{"compound": "AuF2", "space_group": "Cmce", "method": "PBEsol+SOC", "density of electronic states g(E) within roughly 0.4 eV on either side of the Fermi level [states/eV per atom]": 0.391}
{"compound": "YScIn2N4", "space_group": "C2/m", "method": "hybrid DFT (HSE06)", "computed direct gap E_g,dir [eV]": 3.152}
{"compound": "SrPd7", "space_group": "Fm-3m", "method": "SevenNet-l3i5 (machine-learned potential)", "lowest optical-branch frequency at the BZ center (negative for an imaginary mode) [1/cm]": 70.66}
{"compound": "tetragonal MoGe2", "method": "DFT (r2SCAN)", "cell volume per atom [A^3/atom]": 15.0, "measured": "MoGe2 (Pnma): volume = 15.65 Å³/atom (diffraction)"}
{"compound": "ordered Ti0.5Hf0.5O2", "space_group": "I41/a", "method": "DFT (PBEsol)", "remark": "without LO-TO splitting", "top zone-centre optical mode [1/cm]": 771}
{"compound": "SrO2", "space_group": "C2/c", "method": "DFT (PBEsol)", "isotropic average of the lattice thermal conductivity tensor at 300 K [W/m·K]": 4.513, "Tr(κ_L)/3 at 300 K with zero isotopic mass variance [W/m·K]": 4.521}
{"compound": "Ag2ZnGeSeTe3", "space_group": "Cm", "method": "DFT (r2SCAN)", "formation energy from the elements [eV/atom]": -0.23}
{"compound": "A15 V3Pb", "method": "SCAN", "density of electronic states g(E) within roughly 0.2 eV on either side of the Fermi level [states/eV per atom]": 1.251}